Calculated properties

* BiInO3 in R3c: r2SCAN atomic volume 14.5 Å³/atom; vs experiment: BiInO3 (Pna21): volume 13.99 Å³/atom (diffraction)
* PbHf3O7 in P21/m: PBEsol atomic volume 14.3 Å³/atom
* Ba2IrGa in R3m: HSE06 atomic volume 37.8 Å³/atom
* BaTeS3 in Pnma: PBEsol atomic volume 26.9 Å³/atom
* AISe in C2/m: SG4 atomic volume 21.5 Å³/atom; vs experiment: AgInSe2 (I-42d): volume 27.27 Å³/atom (diffraction)
* TiSn3S3Se5 in Pm: r2SCAN+D3(BJ) atomic volume 24.3 Å³/atom
* Ti2Cu3Al in Cmmm: EAM (force field) (remark: doubtful: it relaxed to a cell whose proportions differ from the given one's by over 8%) atomic volume 14.7 Å³/atom
* Hf3PtAl3Ge2 in P-62m: PBEsol atomic volume 16.9 Å³/atom
* Y2Cu3Ga2 in C2/m: GAM atomic volume 18.7 Å³/atom
* Ag3InSn2 in Cmcm: PET-MAD-S 1.6 (machine-learned potential) atomic volume 22.4 Å³/atom
* Sc2Ag2Ti2Se7S in Cm: PBEsol atomic volume 22.5 Å³/atom
* Cu2Al3 in Fmmm: OFR2 atomic volume 13.7 Å³/atom